C12H6Se6 [C2/c] was studied in r²SCAN+D3(BJ)-ATM+SOC, where its calculated direct gap Eg,dir equals 1.136 eV.

SrCaSnO₄ [#63] was studied in evGW0@PBEsol, where its calculated direct gap Eg,dir equals 4.916 eV.

CsCl-type barium sulfide was studied in HSE06, where its calculated direct gap Eg,dir equals 2.553 eV and its hole effective mass (harmonic mean over directions) equals 0.456 m_e. Measurements on BaS (NaCl type, Fm-3m) find a smallest direct gap of 3.94 eV (single crystal, 2 K, direct gap at X point).

Within B1WC, Hg₃Be₅S₇Se [#156] is found to have a calculated direct gap Eg,dir of 1.363 eV.

Pb₃SeTe₂ [#71] was studied in r²SCAN0, where its calculated direct gap Eg,dir equals 1.657 eV.

Within GW (G₀W₀@PBE), AlBN₂ [#156] is found to have a calculated direct gap Eg,dir of 6.650 eV.

C₅FeO₅ [#15] (external pressure of 0.5 GPa) was studied in rVV10, where its calculated direct gap Eg,dir equals 3.363 eV.

Within HSE06, In₅Ga₃P₄As₄ [#8] (+1.5% biaxial strain parallel to (010)) is found to have a calculated direct gap Eg,dir of 0.802 eV, an E(ε) − E(0) of 6.004 meV per atom and an average of the two in-plane principal stresses (tension taken as positive) of 2.180 GPa.

Na₂InScSe₄ [#82] (fixed Na₂InGaSe₄ cell) was studied in HSE06, where its calculated direct gap Eg,dir equals 3.598 eV.

Within B1WC, In2GaAlSe4 [I-4] is found to have a calculated direct gap Eg,dir of 2.432 eV.

C₄H₁₂I₄N₂ [#2] was studied in HSE06+D3, where its calculated direct gap Eg,dir equals 2.913 eV and its hole effective mass (harmonic mean over directions) equals 1.353 m_e.

Within HSE06, CdZn₅O₆ [#156] (fixed CuZn₅O₆ cell) is found to have a calculated direct gap Eg,dir of 1.662 eV.

C₂H₅SbO₂ [#1] (external pressure of 4 GPa) was studied in DSH, where its calculated direct gap Eg,dir equals 5.967 eV.

GaSF [P3m1] (at 2 GPa) was studied in r²SCAN+D3(BJ), where its calculated direct gap Eg,dir equals 4.020 eV.

Within LDA, hexalithium uranate [#148] is found to have a calculated direct gap Eg,dir of 2.197 eV.

C₁₀H₁₆N₂S₂ [#2] (external pressure of 1 GPa) was studied in LDA, where its calculated direct gap Eg,dir equals 2.452 eV.

Within Hartree-Fock, K₄WO₅ [#79] ((110)-plane biaxial strain: +2%, cell clamped out of plane) is found to have a calculated direct gap Eg,dir of 11.83 eV.

Within GW (G₀W₀@HSE06), zinc telluride [#181] is found to have a calculated direct gap Eg,dir of 1.525 eV. In the lab, ZnTe (F-43m) shows a band gap of 2.39 eV (2 K).

Within mBEEF, AgCuAl₂Te₄ [#82] is found to have a calculated direct gap Eg,dir of 1.609 eV.

Within r²SCAN+D3(BJ)-ATM+SOC, Zr₄Pt₄SnGeSi₂ [#6] (-1.2% [001] uniaxial strain) is found to have a calculated direct gap Eg,dir of 1.150 eV.

Within GW (G₀W₀@HSE06), vacancy-ordered double perovskite rubidium hexachloroplatinate (+0.5% biaxial strain parallel to (001)) is found to have a calculated direct gap Eg,dir of 4.812 eV.

Within r²SCANh, MgGaF₅ [#2] is found to have a calculated direct gap Eg,dir of 6.582 eV.

Within B3PW91, In2GaAlN4 [Amm2] (-0.5% uniaxial strain along [100]) is found to have a calculated direct gap Eg,dir of 2.183 eV and a 50th-percentile optical transition energy of 8.137 eV.

In₅Ga₂PSb₆ [#160] was studied in revPBE0, where its calculated direct gap Eg,dir equals 0.527 eV.